Nb4N2PAs (P-6m2) / HSE06 hybrid DFT / calculated band gap 0.00 eV
Na2Rb3I5 (Immm) / HSE06 hybrid DFT / calculated band gap 4.36 eV
ScAgSe2 (I-42d) / r2SCAN meta-GGA / calculated band gap 1.92 eV
B2Al4P5As (P3m1) / HSE06 hybrid DFT / calculated band gap 1.37 eV
Rb3KSe2 (P-4m2), on the lattice of Rb3KS2 / HSEsol / calculated band gap 2.78 eV
AlLaPAs (P-4m2), on the lattice of InAlPAs / HSE06 hybrid DFT / calculated band gap 0.00 eV
Ga4PAs3 (Pmm2) / HLE17 / calculated band gap 0.91 eV [observed: Ga4PAs3 (alloy, F-43m): band gap = 1.72 eV (film, photoluminescence)]
Ti5Pt3 (Cmmm) / BEEF-vdW / calculated band gap 0.00 eV